formula	symmetry	system	theory	volume [Å³/atom]	observed
vanadium(II) oxide	R-3m	-0.5% uniaxial strain along [0001]	PBE+U	10	unstrained VO (Fm-3m): volume = 8.74 Å³/atom (diffraction)
Zr6MnTe2	P-62m	-1.5% biaxial strain in the (10-10) plane	PET-OMat-S (machine-learned potential)	21	-
SeSn5Te4	I4/mmm	-	DFT-PBEsol	30	-
Hf2NiRuSi2	R-3m	at 6 GPa	PET-OMat-S (machine-learned potential)	17	-
dibismuth triselenide	Pnma	-	DFT (LDA)	26	volume = 28.11 Å³/atom (diffraction)
rhombohedral KNbO3	R3m	-	DFT-PBE	13	KNbO3 (P4mm): volume = 12.98 Å³/atom (diffraction)
hexagonal WO3	P6/mmm	-1.6% uniaxial strain along [0001]	DFT-PBEsol	15	unstrained WO3 (P6/mmm): volume = 14.99 Å³/atom (diffraction)
Co3Pt2Si10	C2/m	-	MACE-MPA-0 (machine-learned potential)	14	-
Ba2TiSnO6	Amm2	+1% uniaxial strain along [001]	DFT-r2SCAN	14	-
PbHgSe2	P-6m2	at 0.5 GPa	PBE+D3(BJ)	33	-
CuAl3	I4/mmm	-	BLYP	16	-
Zr3MoTi4Si8	Pmm2	-	MACE-MPA-0 (machine-learned potential)	16	-